DFT results

| Crystal | Symmetry | Case | Method | Result | measured |
|---|---|---|---|---|---|
| monoclinic Mn2Fe6GeAs7 | Pm | - | r2SCAN | energy of formation -0.13 eV/atom | - |
| monoclinic PdAg4Au7 | P2/m | - | r2SCAN | bulk modulus 137 GPa | - |
| MoO3 | I23 | - | r2SCAN | volume 13.4 Å³/atom | MoO3 (Pnma): volume 12.69 Å³/atom (diffraction) |
| SbO(PO4) | C2/c | (11-2) surface | r2SCAN | surface energy 1.14 J/m2 | - |
| monoclinic Cs2HgSnS4 | P2_1/c | - | r2SCAN+rVV10, quasi-harmonic to first order | mean linear thermal expansion at 300 K by r2SCAN 27.9 10⁻⁶/K; mean Grüneisen parameter at 300 K by r2SCAN 0.93; thermal pressure coefficient at 300 K by r2SCAN 1.10 MPa/K | - |
| trigonal CaMgBiI | P3m1 | neutral iodine vacancy defect (Vac_I) | r2SCAN+rVV10 | change of the net moment by a vacancy 1 μB | - |
| orthorhombic LaCdTiNbO7 | Imma | - | PBEsol | shear modulus 89 GPa; Young's modulus 228 GPa | - |
| rhombohedral zirconium monotelluride | R-3m | - | a learned potential, on a structure that the potential relaxed and DFT didn't | volume by a learned potential, on a structure that it relaxed and DFT didn't 24.80 Å³ per atom; formation energy by a learned potential, on a structure that it relaxed and DFT didn't -0.878 eV per atom; energy above rivals by a learned potential, on a structure that it relaxed and DFT didn't 194 meV per atom | ZrTe (P-6m2): volume 23.68 Å³/atom (diffraction) |
| monoclinic lanthanum vanadate | P2_1/c | - | r2SCAN | volume 13.9 Å³/atom | volume 13.91 Å³/atom (diffraction) |
| Cd2TeS | P-4m2 | (110) surface | r2SCAN+rVV10 | surface energy 0.48 J/m2 | - |
| monoclinic Ta7V7MoPoO40 | Cm | - | r2SCANh | density 4.69 g/cm³; energy above competing phases 25 meV/atom | - |
| monoclinic RbGaC9Te2 | C2/m | - | r2SCAN+rVV10 | energy of formation -0.21 eV/atom | - |